{"formula": "V₄CoNi₃Si₄", "sg": "Pmm2, orthorhombic", "case": "2 GPa", "xc": "DFT-PBEsol", "average DOS within approximately ±0.4 eV of the Fermi level [states/eV per atom]": 0.655}
{"formula": "bcc Sn", "sg": "Im-3m", "case": "at 4.5 GPa", "xc": "DFT-r2SCAN", "atomic volume [Å³/atom]": 25.0, "experiment": "Sn (I41/amd) at ambient pressure: volume = 27.05 Å³/atom (diffraction)"}
{"formula": "chalcopyrite CuAlS₂", "xc": "LC-ωPBE", "calculated bandgap [eV]": 7.97, "experiment": "band gap = 3.5 eV (chalcopyrite, direct)"}
{"formula": "Na₂Fe₂OSe₂", "sg": "I4/mmm, tetragonal", "case": "++−− spin pattern", "xc": "DFT-PBEsol", "total magnetic moment per atom [μB per atom]": 0.00}
{"formula": "Yb₂AgAuIn₄", "sg": "Amm2, orthorhombic", "case": "uniaxial strain ε = -3% along [010]", "xc": "DFT-PBEsol", "E(ε) − E(0) [meV per atom]": 3.642, "applied uniaxial stress (σ > 0 for tension) [GPa]": -1.550}
{"formula": "YGa3", "sg": "Pm-3m", "xc": "LDA (VWN)", "remark": "doubtful", "average DOS within approximately ±0.2 eV of the Fermi level [states/eV per atom]": 0.427, "Fermi-surface average of vF [10⁵ m/s]": 6.761}
{"formula": "Pd₃Ag₂", "sg": "P4/mmm, tetragonal", "case": "(001) biaxial strain, ε = -1%", "xc": "HSEsol", "atomic volume [Å³/atom]": 15.2}
{"formula": "Mg3Pd4Ga2", "sg": "P-3m1", "case": "+1.2% biaxial strain in the (0001) plane", "xc": "DFT-PBEsol", "average DOS within approximately ±0.2 eV of the Fermi level [states/eV per atom]": 0.367, "direction-averaged in-plane stress σip (positive for tension) [GPa]": 2.700}
{"formula": "Mg₂BeCd₃Se₆", "sg": "P3m1, trigonal", "xc": "DFT-r2SCAN", "average electron effective mass [m_e]": 0.17}
{"formula": "Y2Co5As2", "sg": "P4/mmm", "case": "on the lattice of Y2Co5P2", "xc": "HSEsol", "total magnetic moment per atom [μB per atom]": 0.57}
{"formula": "Cr2TeO6", "sg": "P42/mnm", "case": "spins ferromagnetic", "xc": "DFT-r2SCAN", "a-axis lattice constant [Å]": 4.552, "length of lattice vector c [Å]": 9.057, "crystal density [g/cm³]": 5.797, "mean nearest-neighbor separation [Å]": 1.939, "experiment": "Cr2TeO6 (P42/mnm): a = 4.545, c = 8.995 Å (4 K, neutron powder diffraction)"}
{"formula": "TeSe₃O₈", "sg": "Pm, monoclinic", "case": "uniaxial strain ε = -1% along [010]", "xc": "HSE06+D3(BJ)", "calculated Eg (direct) [eV]": 4.804, "median energy of optical excitations [eV]": 8.142}
{"formula": "Sr₂PtCoSi₂", "sg": "P-4m2, tetragonal", "xc": "PBEsol+DMFT", "largest long-lived d-shell local moment in the paramagnetic state [Bohr magnetons]": 0.266, "maximum equal-time d-shell moment [Bohr magnetons]": 1.393, "quasiparticle mass enhancement factor m*/mb": 1.227}
{"formula": "MgPbHg₆Se₈", "sg": "Pm, monoclinic", "case": "using the CdPbHg₆Se₈ cell parameters", "xc": "DFT-HSE06", "calculated bandgap [eV]": 0.65}
{"formula": "Ti₂Cu₃", "sg": "I4/mmm, tetragonal", "case": "+0.75% shear, axes [001] and [100]", "xc": "DFT-HSE06", "remark": "doubtful", "E(ε) − E(0) [meV per atom]": 0.185, "stress in shear [GPa]": 0.557}
{"formula": "Ba₂TiSnO₆", "sg": "Fm-3m, cubic", "case": "(001) biaxial strain, ε = -2.25%", "xc": "SevenNet-l3i5 (machine-learned potential)", "atomic volume [Å³/atom]": 13.5}
{"formula": "B4BiAsSb2", "sg": "Amm2", "case": "+0.8% biaxial strain in the (001) plane", "xc": "DFT-HSE06", "a-axis lattice constant [Å]": 3.689, "unit cell dimension b [Å]": 7.386, "length of lattice vector c [Å]": 10.30, "crystal density [g/cm³]": 6.753, "mean nearest-neighbor separation [Å]": 2.184, "distance from arsenic to the closest atom in its first coordination shell [Å]": 2.122}
{"formula": "Al₂PSb", "sg": "I-42d, tetragonal", "case": "uniaxial strain ε = -2.4% along [100]", "xc": "GLLB-SC", "harmonic mean of the directional hole effective masses [m_e]": 0.342}
{"formula": "Cu₃CoPt₂Ni₂", "sg": "Pmmm, orthorhombic", "xc": "DFT-r2SCAN", "total magnetic moment per atom [μB per atom]": 0.50}
{"formula": "Be2Ge", "sg": "Fm-3m", "xc": "DFT (LDA)", "calculated bandgap [eV]": 0.00}
{"formula": "V₆N", "sg": "P-31m, trigonal", "xc": "SevenNet-l3i5 (machine-learned potential)", "wavenumber of the lowest-lying optical phonon at the Brillouin zone centre (negative if imaginary) [cm⁻¹]": -50.52}
{"formula": "thortveitite-type Mg2As2O7", "sg": "C2/m", "xc": "MACE-MPA-0 (machine-learned potential)", "atomic volume [Å³/atom]": 12.4, "experiment": "volume = 11.77 Å³/atom (diffraction)"}
{"formula": "VRhCoIr", "sg": "Pmmm, orthorhombic", "case": "(001) biaxial strain, ε = -1.6%", "xc": "PET-OMat-S (machine-learned potential)", "E(ε) − E(0) [meV per atom]": 9.234, "direction-averaged in-plane stress σip (positive for tension) [GPa]": -7.405}
{"formula": "Ge₂Se₃", "sg": "Pnma, orthorhombic", "xc": "r2SCAN+rVV10", "atomic volume [Å³/atom]": 23.6}
{"formula": "CuBa₂Fe₂N₃", "sg": "C2/c, monoclinic", "xc": "MACE-MPA-0 (machine-learned potential)", "remark": "without LO-TO splitting", "top zone-centre optical mode [cm⁻¹]": 512}
{"formula": "Sc₃Cd₂In", "sg": "P4/mmm, tetragonal", "xc": "HSE03", "average DOS within approximately ±0.2 eV of the Fermi level [states/eV per atom]": 0.616}
{"formula": "SbGa₄PAs₄", "sg": "R3m, rhombohedral", "xc": "PET-MAD-S 1.6 (machine-learned potential)", "wavenumber of the lowest-lying optical phonon at the Brillouin zone centre (negative if imaginary) [cm⁻¹]": 21.91}
{"formula": "PtCu5Al4", "sg": "P3m1", "case": "-3.6% biaxial strain in the (0001) plane, other dimensions held", "xc": "EAM (force field)", "E(ε) − E(0) [meV per atom]": 23.79, "direction-averaged in-plane stress σip (positive for tension) [GPa]": -7.819}
{"formula": "Mo₂VSe₆", "sg": "C2/m, monoclinic", "xc": "r2SCAN+rVV10", "remark": "doubtful: it includes the strain energy of another functional's geometry", "ΔHf [eV atom⁻¹]": -0.67}
{"formula": "Ca₂Ge₄Se₃S₃", "sg": "P2/m, monoclinic", "xc": "DFT-HSE06", "average electron effective mass [m_e]": 0.23}
{"formula": "C6H2Br2N2O", "sg": "P212121", "case": "at 4 GPa", "xc": "HSE06+D3(BJ)", "average electron effective mass [m_e]": 2.88}
{"formula": "La4Ag2PbGa", "sg": "R-3m", "case": "+3.6% uniaxial strain along [11-20]", "xc": "DFT-r2SCAN", "length of lattice vector c [Å]": 26.50, "crystal density [g/cm³]": 7.497, "mean nearest-neighbor separation [Å]": 3.236, "distance from silver to the closest atom in its first coordination shell [Å]": 3.235, "d_max from Ag to its first coordination shell [Å]": 3.928, "mean transverse strain ε_trans [%]": -1.356}